crystal  symmetry  case  functional  remark  result  expt.
Br3Cs2I3Mo  Amm2  -  r2SCAN+rVV10  -  net spin moment 0.00 μ_B/atom  -
B3LuO6  R3  -  DFT-r2SCAN  -  K0 186 GPa  -
MgCoFeO4  Imma  -  DFT-HSE06  -  E_f -1.87 eV/atom  -
Cl8Mn3Na2  R-3m  compare: mixture  RPBE  -  V_RPBE 26.40 A^3/atom; ΔEf (RPBE) -1.346 eV/atom; maximum local magnetic moment (RPBE) 4.45 μB  volume = 24.19 Å³/atom (diffraction)
Mg3Se2Te  Imm2  -  an optimally tuned hybrid (PBE-based, with a spin-orbit correction)  -  calculated lowest direct band gap minus fundamental band gap from the optimally tuned hybrid 0.00 eV  -
Ca2FeSbO6  R3  -  r2SCAN+U  -  largest local moment 4.01 μB; magnetisation μ0M 0.00 T; energy gain of the FM state over the most stable alternative spin configuration -27 meV per magnetic atom  -
AsCl5  P-43m  -  DFT-r2SCAN  -  net spin moment 0.00 μ_B/atom  -
ClCuSb  P-3m1  -  DFT-HSE06  -  calculated lowest direct bandgap 1.73 eV  -
NaCrO2(SO4)  C2/m  -  r2SCAN+U  the magnetic order is undecided  largest local moment 0.83 μB; magnetisation μ0M 0.10 T; energy gain of the FM state over the most stable alternative spin configuration 0.0 meV per magnetic atom  -
K2MgMo2O8·2H2O  P-1  -  G0W0 with the Bethe-Salpeter equation (from r2SCAN)  -  calculated G0W0+BSE optical gap 4.66 eV; G0W0-BSE energy of the first direct exciton 4.72 eV; calculated excitonic binding energy entering the optical bandgap 2.80 eV  -
B2HgS4  R-3  -  DFT-HSE06  -  calculated lowest direct bandgap 3.89 eV  -
Au3KSe2  P-3m1  -  DFT-r2SCAN  -  ρ 7.65 g/cm3; signed distance to the hull of all other phases (positive above) 5 meV atom⁻¹; atomization energy per atom 3.17 eV/atom  -
BeCo4Fe3  Im-3m  -  DFT-PBE  -  net spin moment 1.71 μ_B/atom  -
CrHO2  Pca21  -  r2SCAN+rVV10  -  largest local moment 2.36 μB; magnetisation μ0M 0.00 T; energy gain of the FM state over the most stable alternative spin configuration -14 meV per magnetic atom  -
RuTh  Pnma  -  DFT-r2SCAN  -  atomic volume 22.4 A^3/atom  -
KS2Sm  R-3m  -  DFT-r2SCAN  4f moments left out  net spin moment 0.00 μ_B/atom  -
Se5SnY2  I4/mmm  -  r2SCAN+rVV10  -  atomic volume 24.2 A^3/atom  -
Cs2Sb2Si  Ibam  -  r2SCAN+rVV10  -  E_f -0.46 eV/atom  -
H6NiRb2  Fm-3m  -  DD-r2SCANH with spin-orbit coupling  -  calculated band gap 6.38 eV  -
Pt2VW  P4/mmm  -  DFT-r2SCAN  -  K0 274 GPa  -
AsBaLiP6  P21/m  -  DFT-r2SCAN  -  E_f -0.52 eV/atom  -
Ac2CuO6Sn  P21/c  -  r2SCAN+rVV10  -  ρ 9.06 g/cm3; signed distance to the hull of all other phases (positive above) -28 meV atom⁻¹; atomization energy per atom 5.92 eV/atom  -
Co2AuBe2  I4/mmm  -  DFT-r2SCAN  -  largest local moment 1.76 μB; magnetisation μ0M 0.69 T; abs(P(EF)) 63 %; energy gain of the FM state over the most stable alternative spin configuration 10.2 meV per magnetic atom  -
Li2BaSb2  I4/mmm  -  r2SCAN+rVV10  -  ρ 4.89 g/cm3; signed distance to the hull of all other phases (positive above) -31 meV atom⁻¹; atomization energy per atom 3.16 eV/atom  -
BaPtH6  R-3  -  r2SCAN+rVV10  -  E_f -0.47 eV/atom  -
N4Se2U3Zr  P-3m1  -  DFT-r2SCAN  the magnetic order is undecided  net spin moment 0.60 μ_B/atom  -
HfWO5  C2/c  -  DFT-HSE06  -  calculated band gap 4.19 eV  -
MgO9V8  C2/m  -  DFT-r2SCAN  -  net spin moment 0.00 μ_B/atom  -
CsPaSe3  Cmcm  -  r2SCAN+rVV10  -  atomic volume 33.4 A^3/atom  -
Ca2N4Y2Zn  I4/mmm  -  r2SCAN+rVV10  -  ρ 4.65 g/cm3; signed distance to the hull of all other phases (positive above) 24 meV atom⁻¹; atomization energy per atom 5.16 eV/atom  -
Ca3Cl2Fe2O5  Fmm2  -  DFT-r2SCAN  -  net spin moment 0.00 μ_B/atom  -
FeIK2O6  P-31c  -  DFT-r2SCAN  -  net spin moment 0.00 μ_B/atom  -